DFT results

rhombohedral Cr2S3 | DFT-HSE06 | theoretical smallest direct band-gap energy Eg,dir: 1.40 eV; vs measured: band gap 0.98 eV (powder, UV-Vis absorption)
BaW6Br3Cl11 [No. 1] | DFT-HSE06 | theoretical smallest direct band-gap energy Eg,dir: 4.19 eV | theoretical band gap in the presence of spin-orbit coupling: 3.98 eV
Cu2CdGeSe2S2 [No. 5] | DFT-HSE06 | theoretical smallest direct band-gap energy Eg,dir: 1.20 eV
Ga6W11Te6S22 [P-6] | DFT-HSE06 | theoretical smallest direct band-gap energy Eg,dir: 1.20 eV
Ba3SnS [Pnma] | DFT-HSE06 | theoretical smallest direct band-gap energy Eg,dir: 1.07 eV
CdZnGe2AsP3 [No. 1] | DFT-HSE06 | theoretical smallest direct band-gap energy Eg,dir: 1.60 eV
HfSnO4 [No. 18] | DFT-HSE06 | theoretical smallest direct band-gap energy Eg,dir: 4.88 eV | theoretical band gap in the presence of spin-orbit coupling: 4.86 eV
TiO2 [R-3] | HSE06+D3 | theoretical smallest direct band-gap energy Eg,dir: 4.78 eV | theoretical density: 3.68 g cm⁻³ | formation energy ΔEcp relative to the most competing phases: 95 meV per atom; vs measured: TiO2 (anatase, I41/amd): smallest direct gap 3.98 eV (experiment quoted from earlier work); TiO2 (phase not stated): density 4.24 g/cm³ (given as specific gravity)
YRhTe [No. 216] | DFT-HSE06 | theoretical smallest direct band-gap energy Eg,dir: 0.97 eV
BaMn2OTe2 [No. 44] | DFT-HSE06 | theoretical smallest direct band-gap energy Eg,dir: 2.61 eV
Ca2TeIBr [No. 160] | r2SCAN+rVV10 | theoretical smallest direct band-gap energy Eg,dir: 3.32 eV
Ba3ScBiSb2 [C2/m] | DFT-HSE06 | theoretical smallest direct band-gap energy Eg,dir: 1.48 eV
LiBaIrF6 [No. 14] | DFT-HSE06 | theoretical smallest direct band-gap energy Eg,dir: 4.76 eV
CdSb2I2 [No. 166] | DFT-HSE06 | theoretical smallest direct band-gap energy Eg,dir: 1.46 eV
CsTmCoS3 [No. 63] | DFT-HSE06 (remark: 4f levels left out) | theoretical smallest direct band-gap energy Eg,dir: 2.54 eV | theoretical band gap in the presence of spin-orbit coupling: 2.49 eV
(OF2)(PF5) [C2/m] | DFT-HSE06 | theoretical smallest direct band-gap energy Eg,dir: 6.11 eV
Ba2CdAsP [No. 36] | DFT-HSE06 | theoretical smallest direct band-gap energy Eg,dir: 1.15 eV
Ga4Al2P4S3 [No. 44] | r2SCANh | theoretical smallest direct band-gap energy Eg,dir: 2.69 eV | theoretical band gap in the presence of spin-orbit coupling: 2.69 eV | theoretical density: 3.36 g cm⁻³ | formation energy ΔEcp relative to the most competing phases: 32 meV per atom
As4Te3S3 [No. 1] | DFT-HSE06 | theoretical smallest direct band-gap energy Eg,dir: 1.39 eV
GaAlO3 [No. 33] | DFT-HSE06 | theoretical smallest direct band-gap energy Eg,dir: 5.27 eV; vs measured: GaAlO3 (alloy, R-3c): band gap 6.45 eV (film, XPS energy-loss onset)
BaSrMg2Zn2P4 [No. 164] | DFT-HSE06 | theoretical smallest direct band-gap energy Eg,dir: 2.08 eV
BiTaNb2S6 [No. 182] | DFT-HSE06 | theoretical smallest direct band-gap energy Eg,dir: 0.34 eV | theoretical density: 6.23 g cm⁻³ | formation energy ΔEcp relative to the most competing phases: -10 meV per atom
Cs2InPO4 [P213] | DFT-HSE06 | theoretical smallest direct band-gap energy Eg,dir: 4.03 eV | theoretical band gap in the presence of spin-orbit coupling: 4.01 eV | theoretical density: 4.47 g cm⁻³ | formation energy ΔEcp relative to the most competing phases: 105 meV per atom
Al2SiTe [No. 122] | HSE06+D3 | theoretical smallest direct band-gap energy Eg,dir: 1.51 eV | theoretical band gap in the presence of spin-orbit coupling: 1.39 eV | theoretical density: 3.43 g cm⁻³ | formation energy ΔEcp relative to the most competing phases: 70 meV per atom
Ta3Rh3Sb4 [I-43d] | DFT-HSE06 | theoretical smallest direct band-gap energy Eg,dir: 1.06 eV | theoretical band gap in the presence of spin-orbit coupling: 0.89 eV
LuBi3O6 [No. 7] | DFT-HSE06 | theoretical smallest direct band-gap energy Eg,dir: 3.81 eV
MgSnO2F2 [No. 47] | DFT-HSE06 | theoretical smallest direct band-gap energy Eg,dir: 3.69 eV
Cu2ZnGeO4 [P2/m] | DFT-HSE06 | theoretical smallest direct band-gap energy Eg,dir: 2.28 eV
As2Te2Se [No. 14] | DFT-HSE06 | theoretical smallest direct band-gap energy Eg,dir: 1.19 eV
CuGaSi2P4 [No. 121] | HSE06+D3 | theoretical smallest direct band-gap energy Eg,dir: 1.26 eV | theoretical band gap in the presence of spin-orbit coupling: 1.17 eV | theoretical density: 3.65 g cm⁻³ | formation energy ΔEcp relative to the most competing phases: 36 meV per atom
ZnGa4ON4 [No. 186] | DFT-HSE06 | theoretical smallest direct band-gap energy Eg,dir: 2.64 eV | theoretical band gap in the presence of spin-orbit coupling: 2.63 eV
BeAlPTe [No. 160] | DFT-HSE06 | theoretical smallest direct band-gap energy Eg,dir: 3.11 eV | theoretical band gap in the presence of spin-orbit coupling: 2.02 eV | theoretical density: 3.78 g cm⁻³ | formation energy ΔEcp relative to the most competing phases: 20 meV per atom